With WC, we obtain for YMnCuSb2 (space group I-4m2, no. 119) (remark: not the ground state) a net spin moment of 0.66 μB/atom.
Calculations on CrGa (space group I41/amd, no. 141) with TASK (remark: not the ground state) yield a net spin moment of 1.65 μB/atom.
Calculations on Cr3Hf2Ta3C8 (space group P2/m) (+4.5% uniaxial strain along [001]) with BEEF-vdW yield a net spin moment of 0.20 μB/atom.
Calculations on Ni3Ag (space group Pmm2, no. 25) with HISS (remark: doubtful: the cell isn't fully relaxed) yield a net spin moment of 0.75 μB/atom.
Calculations on Ni7Ag2 (space group P-62m, no. 189) (fixed Ni7Cu2 cell) with BLYP yield a net spin moment of 0.38 μB/atom.
Calculations on Li2MgCoN2 (space group R3m) with DFT-LDA (remark: not the ground state) yield a net spin moment of 0.34 μB/atom.
Calculations on β-oxygen (space group R-3m, no. 166) (at 0.5 GPa) with HSE06+D3 yield a net spin moment of 1.00 μB/atom.
With DFT (PBEsol), we obtain for HfCo6Sn (space group P4/mmm, no. 123) a net spin moment of 0.72 μB/atom.
Calculations on ZnVO3 (space group C2/c, no. 15) (antiferromagnetic order between adjacent (001) planes) with DFT (PBEsol) yield a net spin moment of 0.00 μB/atom.
With r2SCAN meta-GGA, we obtain for Fe4PtMn4 (space group I4/mmm, no. 139) a net spin moment of 3.04 μB/atom.
With DFT-LDA, we obtain for inverse Heusler Mn2CoGe (space group F-43m) (-0.75% biaxial strain in the (001) plane) a net spin moment of 0.75 μB/atom. Measurements on unstrained Mn2CoGe (F-43m) find a saturation moment per atom of 0.7475 μB (polycrystal, 5 K, SQUID).
Calculations on MoSnTe4 (space group Cmc21, no. 36) with rev-vdW-DF2 yield a net spin moment of 0.10 μB/atom.
With v2-sregTM, we obtain for RuCo5Cu2 (space group P-6m2, no. 187) a net spin moment of 1.07 μB/atom.
With OFR2, we obtain for Co5Pd4Ni (space group P3m1, no. 156) (+2% uniaxial strain parallel to [1-100]) a net spin moment of 1.12 μB/atom.
With HSE06 hybrid DFT, we obtain for Ta2WVTe8 (space group P3m1, no. 156) (biaxially strained by -1.6% in the (0001) plane) (remark: doubtful: the k-mesh, or the interpolation on it, may be too coarse) a net spin moment of 0.17 μB/atom.
With HSE06 hybrid DFT, we obtain for MnNi7 (space group Fm-3m, no. 225) (at 8 GPa) a net spin moment of 1.16 μB/atom.
With SOGGA11, we obtain for Ga2CrTeO8 (space group Cmmm, no. 65) (fixed In2CrTeO8 cell) a net spin moment of 0.17 μB/atom.
With optB88-vdW, we obtain for Ca2OsBiO6 (space group R-3, no. 148) (biaxially strained by -1% in the (0001) plane) a net spin moment of 0.29 μB/atom.
With HSE06 hybrid DFT, we obtain for MnS (space group P42/mnm) a net spin moment of 0.00 μB/atom.
Calculations on Fe3Sn2 (space group R-3m, no. 166) (biaxially strained by +1.5% in the (0001) plane) with mBEEF yield a net spin moment of 1.38 μB/atom. Experiment gives Fe3Sn2 (R-3m) a net moment of 1.26 μB/atom (roughly, at 5 K, by magnetometry, on a single crystal).
Calculations on Sc3Mn2IrSnGe2 (space group Amm2, no. 38) (+3% uniaxial strain parallel to [010]) with DFT (PBEsol) yield a net spin moment of 0.63 μB/atom.
Calculations on PtCoGeSi (space group P4mm, no. 99) (fixed PtTiGeSi cell) with r²SCAN+SOC yield a net spin moment of 0.21 μB/atom.
With HSE06 hybrid DFT, we obtain for CoAg (space group R-3m) (-0.8% biaxial strain in the (0001) plane) (remark: doubtful: the run may have ended in a false, metastable or unconverged electronic or spin state) a net spin moment of 1.01 μB/atom.
With LDA+SOC, we obtain for Cs3NiO2 (space group P42/mnm, no. 136) a net spin moment of 0.17 μB/atom.
Calculations on RbCoBiCl6 (space group P312) (spins alternating (10-11) planes) with r2SCAN meta-GGA yield a net spin moment of 0.00 μB/atom.
Calculations on BaSc2FeO6 (space group R-3, no. 148) (applied [0001]–[1-100] shear of +1.5%) with DFT (PBEsol) yield a net spin moment of 0.20 μB/atom.
Calculations on VPt2S3Se3 (space group Cm, no. 8) (fixed SnPt2S3Se3 cell) with HSE06 hybrid DFT yield a net spin moment of 0.14 μB/atom.
Calculations on WCo3 (space group P-6m2) with MVS yield a net spin moment of 1.20 μB/atom.
Calculations on Ca2V3O8 (space group C2/m, no. 12) (biaxially strained by -1.5% in the (001) plane) with r2SCAN meta-GGA yield a net spin moment of 0.23 μB/atom.
With DFT (PBEsol), we obtain for Fe3Ni5 (space group R-3m) (at 5 GPa) a net spin moment of 1.31 μB/atom.
Calculations on VPd3 (space group Fmmm, no. 69) (biaxially strained by +1% in the (001) plane) with DFT (PBEsol) yield a net spin moment of 0.00 μB/atom.
With TPSS, we obtain for Fe7Ga (space group I4/mmm, no. 139) (fixed Fe7Sn cell) a net spin moment of 2.15 μB/atom.